Within PBEsol, LuH₂ (lutetium dihydride) in Fm3̄m (lattice fixed to that of LaH₂) is found to have a DOS near E_F (about ±0.2 eV) of 0.252 states/eV per atom and an average electron speed at the Fermi level of 6.167 10⁵ m/s.
Within PBE, AlB2-type niobium diboride in P6/mmm is found to have an E_form of -0.7 eV/atom. In experiments on NbB2 (P6/mmm), the formation enthalpy is -59 kcal/mol (298 K).
Within PBEsol, Al₂AuCu in P2/m is found to have a compression modulus of 122 GPa.
Within PET-OMAD-S (machine-learned potential), HfSiO₄ (hafnium silicate) in I4₁/amd (remark: without LO-TO splitting) is found to have a highest phonon wavenumber at q = 0 (without LO–TO splitting) of 1001 cm-1. Experiment gives it a highest zone-centre phonon of 1018 cm⁻¹ (Raman spectroscopy).
hexagonal zinc telluride in P6₃mc (ε_[0001] = +0.8%, uniaxial) was studied in PBEsol, where its lowest zone-center optical phonon frequency (negative if imaginary) equals 40.42 cm-1, its mean κ_lat (T = 300 K) equals 17.97 W/m-K, its lattice contribution to the thermal conductivity normal to the c axis at room temperature equals 18.05 W/m-K, its lattice contribution to the c-axis thermal conductivity at room temperature equals 17.80 W/m-K and its average lattice thermal conductivity of the isotopically pure crystal at room temperature equals 18.64 W/m-K. Measurements on unstrained ZnTe (F-43m) find a thermal conductivity of 18 W/(m K) (300 K). Measurements on unstrained ZnTe (cubic, F-43m) find a thermal conductivity of 0.18 W/(cm K) (300 K).
Within MACE-MPA-0 (machine-learned potential), Ge₃Ru₂ in I4/mmm is found to have a lowest zone-center optical phonon frequency (negative if imaginary) of 64.78 cm-1.
Within PBEsol, Ag₂CuRh in P4/mmm is found to have a calculated bandgap energy of 0.0 eV.
rock-salt barium sulfide was studied in PBE, where its calculated bandgap energy equals 2.2 eV. Measurements on BaS (Fm-3m) find a band gap of 4.0 eV.
Within PBEsol, Co₂RuTa in P4/mmm is found to have a DOS near E_F (about ±0.2 eV) of 1.012 states/eV per atom, an average electron speed at the Fermi level of 3.288 10⁵ m/s, a Voigt–Reuss–Hill shear modulus of 141.8 GPa, an E_VRH of 364.4 GPa, a C11 of 403.9 GPa and a C12 of 253.8 GPa.
AlRhRuTi in P4mm was studied in PBEsol, where its E_form equals -0.9 eV/atom.
Within HSE06, cassiterite (tin dioxide) (+1.5% (001) biaxial strain, out-of-plane dimension fixed) is found to have a calculated direct gap E_g,dir of 2.326 eV. Measurements on unstrained SnO2 (P42/mnm) find a band gap of 3.5 eV (approximate).
BN (boron nitride) in P6̄m2 (biaxial ε_∥ = -1.5%, (0001) plane) was studied in optB88-vdW, where its cell volume per atom equals 9 A^3/atom. Measurements on unstrained BN (F-43m) find a volume of 5.91 Å³/atom (diffraction).
Within PBEsol, Al₂GaN₄Sc in P4̄2m (biaxial ε_∥ = +2.4%, (001) plane) is found to have a calculated bandgap energy of 2.8 eV.
zinc-blende ZnS (ε_[111] = +1.5%, uniaxial) was studied in PBEsol, where its compression modulus equals 77 GPa. In the lab, unstrained ZnS (cubic, F-43m) shows a bulk modulus of 78 GPa (polycrystal, 293 K, isotropic average from single-crystal data).
ordered RbI₀.₂₅Br₀.₇₅ in Pm3̄m was studied in PET-OMAD-S (machine-learned potential), where its polycrystalline transverse sound velocity equals 1.365 km/s and its θ_D^el equals 130.0 K.
fcc niobium dihydride was studied in PBEsol (remark: without LO-TO splitting), where its highest phonon wavenumber at q = 0 (without LO–TO splitting) equals 1299 cm-1.